{"formula": "CdBr2", "case": "2D form", "xc": "GGA-PBE", "mean in-plane Young's modulus of the sheet [N/m]": 22.18}
{"formula": "Ga4PAs3", "sg": "Pc", "case": "+1% biaxial strain in the (010) plane", "xc": "GGA-PBEsol", "calculated band gap [eV]": 0.55, "measured": "Ga4PAs3 (alloy, F-43m): band gap = 1.72 eV (film, photoluminescence)"}
{"formula": "NiPdPt2Co2", "sg": "#12", "case": "at 3 GPa", "xc": "GGA-PBE", "longest distance from Ni to its first shell of neighbours [Å]": 2.701, "change in volume [%]": -1.408}
{"formula": "Al6P5N", "sg": "#157", "case": "+1.2% biaxial strain in the (0001) plane", "xc": "GGA-PBEsol", "lattice constant a [Å]": 6.531, "lattice constant c [Å]": 6.054, "density [g/cm³]": 2.456, "mean distance to the nearest neighbour [Å]": 2.183, "shortest distance from N to its first shell of neighbours [Å]": 1.935, "longest distance from N to its first shell of neighbours [Å]": 1.966}
{"formula": "Mg6S4TeSe", "sg": "P3", "case": "-3.6% biaxial strain in the (0001) plane", "xc": "GGA-PBEsol", "energy relative to the unstrained cell [meV/atom]": 16.86, "mean in-plane stress, positive in tension [GPa]": -3.149}
{"formula": "NiPdGe", "sg": "#129", "case": "+1.5% biaxial strain in the (001) plane", "xc": "GGA-PBEsol", "density of states within about 0.2 eV of the Fermi level [states/eV per atom]": 0.169, "energy relative to the unstrained cell [meV/atom]": 4.685, "mean in-plane stress, positive in tension [GPa]": 3.807}
{"formula": "rhombohedral NdOF", "xc": "GGA-PBEsol", "calculated band gap [eV]": 0.25}
{"formula": "GaSb", "sg": "#119", "case": "at 1.5 GPa", "xc": "WC", "density of states within about 0.2 eV of the Fermi level [states/eV per atom]": 0.384, "mean Fermi velocity [10⁵ m/s]": 12.12}
{"formula": "Al2AsSb", "sg": "#156", "xc": "r²SCAN", "electron effective mass [m_e]": 0.13}
{"formula": "Al3GaPSbAs2", "sg": "#38", "case": "+3.6% biaxial strain in the (001) plane", "xc": "HSE06@PBE", "calculated smallest direct gap [eV]": 1.092}
{"formula": "tetragonal WSi2", "case": "-3% uniaxial strain along [100]", "xc": "MACE-MPA-0 (machine-learned potential)", "energy relative to the unstrained cell [meV/atom]": 16.59, "uniaxial stress, positive in tension [GPa]": -12.76}
{"formula": "Au2CuSn3", "sg": "C2/m", "case": "+0.5% biaxial strain in the (001) plane", "xc": "GGA-PBE", "volume [Å³/atom]": 22.4}
{"formula": "SiGe", "sg": "F-43m", "case": "on the lattice of SiSn", "xc": "r²SCAN", "shear modulus (Hill average) [GPa]": 41.34, "Young's modulus (Hill average) [GPa]": 73.39, "elastic constant C11 [GPa]": 70.94, "elastic constant C12 [GPa]": -5.51, "elastic constant C44 [GPa]": 43.56, "Poisson's ratio (Hill average)": -0.112}
{"formula": "ZrS2", "case": "2D form, +0.75% uniaxial strain along a shortest lattice vector", "xc": "LDA", "ionization potential [eV]": 6.49}
{"formula": "Pb4HgPd", "sg": "#97", "xc": "AM05", "volume [Å³/atom]": 25.6}
{"formula": "Lu12MnFe2Pb2", "sg": "I4/mmm", "xc": "GGA-PBE", "largest spin moment on one atom [μB]": 0.040}
{"formula": "KSrCO3F", "sg": "P-6m2", "case": "-0.75% uniaxial strain along [0001]", "xc": "GGA-PBEsol", "energy relative to the unstrained cell [meV/atom]": 0.406, "uniaxial stress, positive in tension [GPa]": -0.801}
{"formula": "Al4PAs3", "sg": "#25", "xc": "GGA-PBE", "calculated smallest direct gap [eV]": 1.421}
{"formula": "AlScN2", "sg": "#59", "xc": "GGA-PBE", "formation energy [eV/atom]": -1.48}
{"formula": "Mg3Cd2Zn3Te8", "sg": "Cmm2", "xc": "GGA-PBEsol", "volume [Å³/atom]": 31.4}
{"formula": "Hg3MgS4", "sg": "#38", "case": "on the lattice of MgCd3S4", "xc": "PBE0@PBE", "calculated band gap [eV]": 1.76}
{"formula": "tetragonal ZrO2", "case": "-1.2% biaxial strain in the (001) plane", "xc": "rigid-ion Morse (force field)", "remark": "doubtful", "energy relative to the unstrained cell [meV/atom]": 7.614, "mean in-plane stress, positive in tension [GPa]": -9.431}
{"formula": "NbVO4", "sg": "#115", "xc": "PET-OMat-S (machine-learned potential)", "volume [Å³/atom]": 10.5}
{"formula": "PbZr2SiO8", "sg": "#119", "case": "+2.4% uniaxial strain along [001], other dimensions held", "xc": "vdW-DF-cx", "calculated band gap [eV]": 1.94}